DFT results

- tetragonal LaAlSi [I41md, no. 109], (112) facet: r2SCAN meta-GGA (remark: on the Si side of (112), nearest to La and Si) barrier to splitting gaseous H2 in r2SCAN 0.06 eV, barrier to splitting adsorbed H2 in r2SCAN 0.21 eV, transition-state energy for splitting H2 in r2SCAN 0.06 eV
- BiIn2O3F3 [P21/c]: r2SCAN meta-GGA net magnetic moment 0.00 μB/atom
- Pb8Zr6TaMoO24 [R3]: r2SCAN meta-GGA (remark: with spin-orbit coupling) energy above competing phases 86 meV/atom
- orthorhombic Th3Co [Pnma, no. 62], N interstitial: r2SCAN meta-GGA (remark: in a cell of 16 atoms) binding energy of one added N atom 3.11 eV, volume that one added N atom takes up 5.7 Å³
- hexagonal Fe2Co2GaTe [P-6, no. 174]: r2SCAN meta-GGA mean surface energy of the equilibrium shape 0.84 J/m², share of the equilibrium shape on its main form of face 65 %, flatness of the equilibrium shape 1, elongation of the equilibrium shape 1.75, sphericity of the equilibrium shape 0.89, formation energy of a 5 nm particle 0.144 eV per atom
- tetragonal RbLiZnS2 [I-4m2, no. 119]: DD-r2SCANH with spin-orbit coupling excess of the least direct gap over the band gap by DD-r2SCANH 0.00 eV
- rhombohedral MnCo2NiAl4 [R-3m, no. 166], neutral missing Mn atom, Mn-rich: r2SCAN meta-GGA formation energy -0.11 eV
- trigonal Pb8Tb18RuI18 [P-3m1, no. 164]: r2SCAN+rVV10 volume 34.9 Å³/atom
- SrGe4O9 [P321]: r2SCAN meta-GGA density 4.87 g/cm³, energy above competing phases -7 meV/atom, cohesive energy 5.14 eV/atom
- tetragonal Na4SnSe4 [P-421c, no. 114]: HSE06 hybrid DFT calculated band gap 2.48 eV; vs experiment: Na4SnSe4 (tetragonal): band gap = 2.17 eV (single crystal)
- rhombohedral Ni3Pt2Ag2 [R-3m, no. 166]: r2SCAN+rVV10 (remark: the magnetic order is undecided) net magnetic moment 0.00 μB/atom
- hexagonal LaCeO2 [P-6m2, no. 187]: r2SCAN meta-GGA net magnetic moment 0.55 μB/atom
- tetragonal Co8Ir [I4/mmm, no. 139]: r2SCAN meta-GGA volume 11.4 Å³/atom
- hexagonal KNbSe2 [P63/mmc, no. 194]: HSE06 hybrid DFT calculated least direct gap 1.43 eV, calculated band gap with spin-orbit coupling 1.22 eV
- monoclinic TlV8Se14S2 [Pm, no. 6]: r2SCAN meta-GGA volume 25.4 Å³/atom
- Pr3SiBr5 [C2/m]: HSE06 hybrid DFT (remark: 4f levels left out) calculated least direct gap 1.66 eV, calculated band gap with spin-orbit coupling 1.58 eV
- Sr3Al2Hf2SiO12 [I41/acd], site: Sr2: an estimate of Ce³⁺'s light (PBEsol ΔSCF and a learned potential's force constants, scaled to measurement) estimated energy of Ce³⁺'s 5d-4f emission 2.60 eV
- Cu4Hf3S8 [P4332]: r2SCAN+rVV10 formation energy -1.16 eV/atom
- monoclinic Nb2S [C2/m, no. 12], (001) facet: r2SCAN+D4 work function 3.61 eV
- trigonal CaMgBiI [P-3m1, no. 164]: r2SCAN+rVV10 bulk modulus 23 GPa
- hexagonal ZrBeSi [P63/mmc, no. 194], (11-24) facet: r2SCAN meta-GGA work function 4.19 eV
- trigonal Ca4Zn2As2Te3 [P-3m1, no. 164]: HSE06 hybrid DFT calculated least direct gap 1.07 eV, calculated band gap with spin-orbit coupling 0.87 eV, density 4.60 g/cm³, energy above competing phases 25 meV/atom
- rhombohedral Zr2BeB3 [R-3, no. 148], (4-2-23) facet: r2SCAN meta-GGA surface energy 2.75 J/m2
- orthorhombic Ga2AlP3 [Cmc21, no. 36]: r2SCAN meta-GGA shear modulus 54 GPa, Young's modulus 136 GPa